Simulation summary

HSE06 predicts that Sr2MoWO8 (space group I-4m2) has a calculated energy gap of 5.77 eV.
Measurements on CrCl3 (R-3) find an optical gap of 1.76 eV (single crystal, low-temperature absorbance) and an ordered moment of 2.86 μB (single crystal, for Cr, 5.5 K, single-crystal neutron diffraction). HSE06 gives rhombohedral CrCl3 a calculated widest DOS gap near the Fermi level EF of 3.879 eV, a calculated HOMO-LUMO gap of 3.879 eV and a maximum site-projected spin moment of 2.769 Bohr magnetons.
BLYP gives TiVGe (space group P4/nmm) a DOS within ~0.2 eV of EF of 0.611 states/eV per atom.
r2SCAN predicts that the (010) surface of Ag6ZnGa5 (space group C2/m) (thickness t = 8.7 Å) has a γ_surf of 0.71 J m-2.
r2SCAN+D4 gives a neutral Ag vacancy (V(Ag)) (next to 9 Ag, 2 Ca and 1 Zn) in CaAg11Zn (space group P-1) (vs. pure elements, 26 atoms/cell) (remark: doubtful: it includes the strain energy of another functional's geometry) a defect formation enthalpy ΔHf of 0.96 eV.
HSE06+D3 gives a two-dimensional (2D) nanosheet of AuHS (space group Aem2) (3 ML) a cleavage energy of 0.35 J m-2.
As measured, bulk TlS (I4/mcm) has a band gap of 0.9 eV. LDA gives the (101) surface of TlSe-type TlS (thickness t = 5.1 Å) a calculated energy gap of 1.32 eV.
BEEF-vdW gives Fe substituting for Ti in TiSn3SSe7 (space group P3m1) (1 in 4) a substitutional energy of 3.20 eV.
r2SCAN predicts that LaIrZn (space group P-62m) has a calculated energy gap of 0.00 eV.
r2SCAN+D3(BJ)-ATM gives a substitutional Br impurity at the Te site (Br(Te)) (next to 3 In) in In3GaTeSe3 (space group Cm) (1-in-6 replacement) (remark: doubtful: it includes the strain energy of another functional's geometry) a substitutional energy of 0.13 eV.
optB88-vdW gives the (100) surface of K2CdCl4 (space group C2/m) (thickness t = 22.9 Å) (remark: doubtful: it includes the strain energy of another functional's geometry) a γ_surf of 0.29 J m-2.
vdW-DF-C09 predicts that a neutral Ga-on-Ir antisite defect (Ga(Ir)) (8-fold site) in La3Ir3Ga2 (space group P21/m) (32 atoms per supercell) has a DOS within ~0.4 eV of EF of 0.672 states/eV per atom.